## RhGe, (100) film, about 9 Å thick, with Sb for the outermost Ge
PBE results
average DOS within approximately ±0.2 eV of the Fermi level: 0.744 states/eV per atom

## CrSiTe3, neutral Cr-on-Si antisite in a sheet, 30-atom cell
HSE06 results
total magnetic moment per cell: 20 Bohr magnetons
maximum site-projected spin moment: 3.469 Bohr magnetons

## NbTaCN [#160], P at the C position, 1 out of 7
PET-MAD-S 1.6 (machine-learned potential) results
substitution energy E_sub: 1.80 eV

## Zn2NiPt [#47], (110) slab, slab thickness = 10.7 Å
revPBE results
average DOS within approximately ±0.2 eV of the Fermi level: 0.383 states/eV per atom

## CdZn3Mg4Te8 [#160]
PBE+D4 results
ΔHf: -0.65 eV/atom

## SbFeO3 [#161], Sn at the Sb position, 1 out of 6
PBEsol results
substitution energy E_sub: 0.13 eV

## MoZrS4 [#51], two-dimensional structure, 1L nanosheet
LDA results
remark: doubtful: it includes the strain energy of another functional's geometry
ΔHf: -1.20 eV/atom

## hawleyite (cadmium sulfide), (110) slab, slab thickness = 12.4 Å
PBE results
CBM depth below vacuum: 4.54 eV
observed: CdS (P63mc): electron affinity 4.5 eV

## RuTaN [#129]
PET-OMat-S (machine-learned potential) results
C44: 136.6 GPa
Poisson's ratio (Voigt–Reuss–Hill average): 0.262
polycrystalline longitudinal elastic wave velocity vl: 6.097 km s⁻¹
transverse elastic wave velocity in the polycrystal: 3.463 km s⁻¹
Debye temperature from elastic wave velocities: 498.1 K

## PtTe [#166], In at the Pt position, 1 out of 14
PBE results
remark: doubtful: it includes the strain energy of another functional's geometry
substitution energy E_sub: 0.54 eV

## Ge2Sc2SeTe4 [Cm]
r²SCAN results
ΔHf: -0.83 eV/atom

## 2H beta-gallium selenide, two-dimensional structure, 3-layer
PBE+D3(BJ) results
calculated direct gap Eg,dir: 1.311 eV
observed: bulk GaSe (P63/mmc): smallest direct gap 1.97 eV (powder, diffuse reflectance)